First-principles data

ZnBeP$_2$(100) (space group Pca2$_1$) | DFT (r2SCAN) | surface energy per unit area: 0.82 J m-2
SnFeNiMgSe$_4$ (space group P6$_3$mc) | r2SCAN+rVV10 | ρ: 5.92 g cm⁻³ | formation energy ΔE$_{cp}$ relative to the most competing phases: 118 meV per atom | cohesion energy: 3.80 eV atom⁻¹ | DOS at E$_F$: 0.07 per eV per atom
V$_2$Hf$_3$O$_8$ (space group P2/c) | DFT (r2SCAN) | formation enthalpy: -3.26 eV atom⁻¹
Ti$_2$Se (space group Pnma) | PBEsol+DMFT at 600 K with a fixed double counting, paramagnetic | PM-state E$_{gap}$ (DMFT): 0.0 eV | effective mass enhancement from dynamical mean-field theory: 1.30 | γ per formula unit (DMFT): 6.7 mJ/(mol K²) | instantaneous local moment (DFT+DMFT): 1.67 Bohr magnetons | long-time local moment from DMFT: 0.20 Bohr magnetons
CdCu$_2$O$_2$ (space group P$\bar{4}$c2) | r2SCAN+rVV10 | net spin moment: 0.00 μB per atom
Mo$_2$Sb$_3$P$_2$ (space group P4/mmm) | r2SCAN+rVV10 | formation enthalpy: -0.06 eV atom⁻¹
V$_2$Pd$_3$Se$_8$ (space group Pbam) | DFT (r2SCAN) | net spin moment: 0.00 μB per atom
Rh$_2$BaGe$_2$As$_4$ (space group Pc) | DFT (r2SCAN) | net spin moment: 0.00 μB per atom
Pd$_3$As$_2$S$_6$ (space group R3) | rev-vdW-DF2 | cell volume per atom: 21.4 Å3/atom
Lu$_2$CaSrO$_5$ (space group Pbam) | DFT (r2SCAN) | cell volume per atom: 14.2 Å3/atom
CdCu$_2$GeTeSe$_3$ (space group Cm) | r2SCAN+rVV10 | formation enthalpy: -0.34 eV atom⁻¹
Mn4Zn4Ga (space group I4/mmm) | DFT (r2SCAN) | incompressibility: 92 GPa
GaCu$_3$O$_6$ (space group P$\bar{3}$m1) | DFT (r2SCAN) | ρ: 5.81 g cm⁻³ | cohesion energy: 4.01 eV atom⁻¹
SnMnZn$_2$O$_6$ (space group R3) | r2SCAN+U+rVV10 | maximum local magnetic moment: 2.65 Bohr magnetons | magnetization: 0.34 T | energy of the lowest non-ferromagnetic order relative to the ferromagnetic state: 3 meV per magnetic atom
WGa$_2$N$_4$ (space group R$\bar{3}$) | DFT (r2SCAN) | ρ: 6.56 g cm⁻³ | formation energy ΔE$_{cp}$ relative to the most competing phases: 90 meV per atom | cohesion energy: 5.17 eV atom⁻¹
GaInZn$_3$N$_4$ (space group P1) | DFT (r2SCAN) | formation enthalpy: -0.15 eV atom⁻¹
AlGaScFeN$_4$ (space group Cm) | DFT (r2SCAN) | ρ: 4.77 g cm⁻³ | formation energy ΔE$_{cp}$ relative to the most competing phases: 25 meV per atom | cohesion energy: 5.41 eV atom⁻¹ | DOS at E$_F$: 0.07 per eV per atom
Zn$_3$Ir$_4$RuMg$_2$Y$_2$ (space group Pm) | DFT (r2SCAN) | incompressibility: 151 GPa
Ti2WO7 (space group C2/m) | r2SCAN+rVV10 | calculated min. direct gap: 1.07 eV
MoBO3 (space group No. 167) | hybrid DFT (HSE06) | formation enthalpy: -2.10 eV atom⁻¹
TiBO3 (space group C2/c) | r2SCAN+U | cell volume per atom: 9.5 Å3/atom [experiment: TiBO3 (R-3c): volume = 9.42 Å³/atom (diffraction)]
Ni$_2$Mn$_2$H (space group Cmce) | DFT (r2SCAN) | incompressibility: 137 GPa
BeMn$_2$ (space group I4/mcm) | PBEsol+DMFT at 600 K with a fixed double counting, paramagnetic | PM-state E$_{gap}$ (DMFT): 0.0 eV | maximum instantaneous local moment along a single axis (DMFT): 3.06 Bohr magnetons | long-time local moment from DMFT: 2.57 Bohr magnetons
BeB$_2$N$_2$ (space group R$\bar{3}$m) | DFT (r2SCAN) | shear modulus μ: 229.2 GPa | modulus of elasticity in tension: 549 GPa